First-principles data

[HISS] CuPO2 (I-42d), constrained to the CuBO2 lattice: density of electronic states g(E) within roughly 0.2 eV on either side of the Fermi level = 0.275 states/eV per atom
[WC] ScGa2AlN4 (P-4m2), biaxial ε_∥ = -1%, (110) plane: calculated bandgap = 2.18 eV
[DFT (r2SCAN)] SnGe4 (R3m) (remark: metallic, and in good metals electrons carry most of the heat; the lattice part leaves out scattering by electrons, so may be too high): softest optical mode frequency at q = 0 (negative if unstable) = 39.65 cm-1, average lattice thermal conductivity at 300 K = 24.33 W m-1 K-1, lattice contribution to the thermal conductivity normal to the c axis at 300 K = 27.44 W m-1 K-1, lattice thermal conductivity in the c direction at 300 K = 18.11 W m-1 K-1, direction-averaged lattice contribution to the thermal conductivity at 300 K with every element isotopically pure = 26.88 W m-1 K-1
[hybrid DFT (HSE06)] CaBiAsO6 (P312), +1% biaxial strain in the (11-20) plane, other dimensions held: calculated direct gap E_g,dir = 3.304 eV
[hybrid DFT (HSE06)] Mo2H (C2/m): density of electronic states g(E) within roughly 0.2 eV on either side of the Fermi level = 0.505 states/eV per atom, mean Fermi speed = 6.502 10⁵ m/s
[DFT (LDA)] Cd3ZnTe4 (P3m1): mean atomic volume = 32.0 A^3/atom
[DFT (r2SCAN)] Ba2NiAgN (P4/mmm): density of electronic states g(E) within roughly 0.2 eV on either side of the Fermi level = 0.507 states/eV per atom, free-carrier plasma energy averaged over all directions = 3.341 eV, basal-plane Drude plasma energy ħω_p = 2.898 eV, ω_p ∥ c = 4.087 eV, (ρλ)_avg over directions = 22.79 10⁻¹⁶ Ω m², ρλ perpendicular to the c-axis = 32.52 10⁻¹⁶ Ω m²
[hybrid DFT (HSE06)] Ti4CN3 (Cmmm): mean atomic volume = 9.5 A^3/atom
[DFT (PBEsol)] Zr3Pd4As4 (I-42m): hole effective mass (harmonic mean over directions) = 0.361 m0, G_Hill = 38.48 GPa, polycrystalline Young's modulus (Hill) = 104.3 GPa, C11 = 151.4 GPa, C12 = 103.7 GPa
[hybrid DFT (HSE06)] NbCu3 (P4/nmm): calculated bandgap = 0.00 eV
[hybrid DFT (HSE06)] CsRbSe (F-43m): mean atomic volume = 47.2 A^3/atom
[DFT (LDA)] Sn5SSe3Te (R3m), +1.5% [0001] uniaxial strain, lateral dimensions fixed (remark: doubtful: a control may not isolate what it is meant to, or may not be quite as described): elastic strain energy = 1.070 meV per atom, stress along the uniaxial loading direction (positive for tension) = 0.742 GPa
[rMS-RPBEl] SrAg2Y (Fm-3m): formation energy = -0.21 eV/atom
[rVV10] Nb2O2IBr3 (P1) (remark: without LO-TO splitting): maximum zone-center phonon frequency (no LO-TO splitting) = 435 cm-1
[DFT (r2SCAN)] Mg5SeS2Te2 (Imm2): mean electronic dielectric constant ε_∞ = 4.473, n_avg (long-wavelength limit, mean over directions) = 2.115
[rVV10] InAlS3 (C2/m): formation energy = -0.87 eV/atom
[HSE06+D3(BJ)] R-Nb2O5: mean atomic volume = 13.7 A^3/atom [observed: volume 14.64 Å³/atom (diffraction)]
[PET-OMAD-S (machine-learned potential)] LaMo2Si2C (P4/mmm), under uniaxial strain of +0.8% in the [110] direction (remark: without LO-TO splitting): maximum zone-center phonon frequency (no LO-TO splitting) = 576 cm-1
[MACE-MPA-0 (machine-learned potential)] Pb2GaNbO6 (P4/mmm): softest optical mode frequency at q = 0 (negative if unstable) = -131.1 cm-1
[hybrid DFT (HSE06)] InGaAl2P4 (R3m): calculated bandgap = 1.86 eV
[DSH] RbIrSe2 (P-3m1): calculated direct gap E_g,dir = 2.484 eV
[DFT (PBEsol)] LiZrSe2 (P-3m1), under uniaxial strain of -0.75% in the [0001] direction: calculated bandgap = 0.00 eV
[r²SCAN+D4] LaGa3Al4 (P4/mmm): formation energy = -0.29 eV/atom
[optB88-vdW] Ba4CaSe5 (R-3m): Θ_D (elastic) = 230.1 K